With rSCAN, we obtain for O7Si2V2 (Fd-3m, No. 227) an energy of formation of -2.82 eV per atom.
Calculations on ordered Hg0.4Zn0.6S0.4Te0.6 (R3m, No. 160) (uniaxial strain ε = +3% along [1-100]) with Stillinger-Weber (force field) yield a volume of 27.0 Å³ per atom.
With DFT (r2SCAN), we obtain for the tantalum vanadium titanium silicide TaV2Ti2Si10 (I4/mmm, No. 139) a volume of 13.6 Å³ per atom.
With DFT (r2SCAN), we obtain for the Nb-W-Mo compound Nb3W2Mo3 (Immm, No. 71) (-1% (001) biaxial strain) a volume of 16.3 Å³ per atom.
With DFT-PBEsol, we obtain for Mn2O3 (R-3) a volume of 9.7 Å³ per atom. Experimentally, it has a volume of 9.87 Å³/atom (diffraction).
Calculations on the hafnium ruthenium iron germanide HfRuFeGe (F-43m, No. 216) with DFT (r2SCAN) yield a median energy of the optical transitions of 2.514 eV.
With r2SCAN+rVV10, we obtain for the iridium platinum silver oxide IrPt2AgO6 (R3, No. 146) a volume of 11.6 Å³ per atom.
Calculations on C4H7BrINTe2 (Cc) (at 6 GPa) with MS-B86bl yield a mean electron mass of 1.56 electron masses.
Calculations on the Nb-Al compound NbAl8 (I4/mmm, No. 139) with HISS yield a volume of 16.1 Å³ per atom.
With DFT (r2SCAN), we obtain for AsB2P (I-42d, No. 122) (uniaxial strain ε = +0.8% along [001]) a mean electron mass of 0.29 electron masses.
With DFT-PBEsol, we obtain for the potassium rhenium fluoride KReF6 (Fm-3m, No. 225) (uniaxial strain ε = +2% along [110]) a net moment of 0.25 μB per atom.
With PET-OMat-S (machine-learned potential), we obtain for the manganese zinc gallium nitride Mn4ZnGaN2 (P-6m2, No. 187) a bulk modulus of 156 GPa.
With DFT (r2SCAN), we obtain for ScCo2Ga4 (R-3m) a volume of 14.5 Å³ per atom.
With DFT (r2SCAN), we obtain for SrRuTeO6 (P312) (-1.5% biaxial strain in the (0001) plane) a net moment of 0.22 μB per atom.
Calculations on the titanium nickel silicide TiNi2Si6 (P-3m1, No. 164) (-1% (0001) biaxial strain) with DFT (r2SCAN) yield a lattice constant a of 3.658 Å, a lattice constant c of 10.76 Å, a density of 4.444 g/cm³, a mean distance to the nearest neighbour of 2.336 Å, a shortest distance from Ti to its first shell of neighbours of 2.587 Å and a longest distance from Ti to its first shell of neighbours of 2.742 Å.
Calculations on the hafnium zirconium sulfide Hf5ZrS3 (R3, No. 146) with hybrid DFT (HSE06) yield a volume of 19.4 Å³ per atom.
With DFT-PBEsol, we obtain for Sr4PBiO (I4mm) a lowest optical phonon at the zone centre (negative if imaginary) of 54.23 cm⁻¹.
With WC, we obtain for the yttrium aluminum oxide YAl3O6 (R-3, No. 148) a hole mass (harmonic mean over directions) of 1.351 m_e.
Calculations on the zirconium platinum silicide ZrPt2Si3 (I4/mmm, No. 139) with optPBE-vdW yield a volume of 16.9 Å³ per atom.
With MS-PBEl, we obtain for FePdMn2N (P4/mmm) a density of states within about 0.2 eV of the Fermi level of 0.299 states/eV per atom, a spin polarisation near the Fermi level of -34.34 % and a largest spin moment on one atom of 3.607 μB.
Calculations on the Pd-Ag-Au compound Pd4AgAu2 (C2, No. 5) (Imm2 ordered phase) with EAM (force field) yield an energy relative to the C2/c order of 0.899 meV/atom.
Calculations on the potassium indium selenide KInSe2 (R-3m, No. 166) with hybrid DFT (HSE06) yield an elastic constant C13 of 21.56 GPa, an elastic constant C33 of 66.68 GPa, an elastic constant C44 of 20.54 GPa, a Poisson's ratio (Hill average) of 0.279, a longitudinal speed of sound in a polycrystal of 3.789 km/s and a transverse speed of sound in a polycrystal of 2.099 km/s.
With MACE-MPA-0 (machine-learned potential), we obtain for the Ir-Pb compound IrPb2 (C2/m, No. 12) a lowest optical phonon at the zone centre (negative if imaginary) of 49.45 cm⁻¹.
Calculations on ordered In0.75Ga0.25Se (R3m, No. 160) (+1% (0001) biaxial strain) with GW (G0W0 from r2SCAN) yield a calculated smallest direct gap of 1.150 eV.
With PET-OMat-S (machine-learned potential), we obtain for the Mg-Au-Sn compound MgAu5Sn (P4/mmm, No. 123) (remark: without LO-TO splitting) a top optical phonon of 207 cm⁻¹.
With DFT-PBEsol, we obtain for Eu2HgSeTe2 (I4/mmm, No. 139) a net moment of 2.23 μB per atom.
Calculations on PtPd2Ni6 (C2/m) with DFT-PBEsol yield a density of 11.70 g/cm³, a mean distance to the nearest neighbour of 2.471 Å, a lattice constant a of 10.68 Å, a lattice constant b of 3.644 Å, a lattice constant c of 5.821 Å and a β of the conventional cell of 107.7 °.
With TASK, we obtain for Pu (Fddd, No. 70) (+3.6% (010) biaxial strain) a density of states within about 0.2 eV of the Fermi level of 2.011 states/eV per atom and a mean Fermi velocity of 2.535 10⁵ m/s.
Calculations on BeO (P42/mnm) (+1% biaxial strain in the (001) plane, other dimensions held) with DFT-PBEsol yield a static permittivity of 7.1. Measurements on unstrained BeO (P63mc) find a static permittivity of 7.35 (293 K, dielectric measurement at 2 MHz).
With DFT (r2SCAN), we obtain for Cu3S3TeV (R3m, No. 160) a bulk modulus of 44 GPa.
With DFT-PBEsol, we obtain for MgInFeCl6 (P312) a density of states within about 0.2 eV of the Fermi level of 0.740 states/eV per atom, a spin polarisation near the Fermi level of -55.66 % and a largest spin moment on one atom of 3.464 μB.
Calculations on the Zr-Pd-Cu compound Zr2PdCu (P4/mmm, No. 123) (uniaxial strain ε = +2% along [110]) with EAM (force field) (remark: doubtful: it relaxed to a cell whose proportions differ from the given one's by over 8%) yield an energy relative to the unstrained cell of 1.531 meV/atom and a uniaxial stress, positive in tension of 1.384 GPa.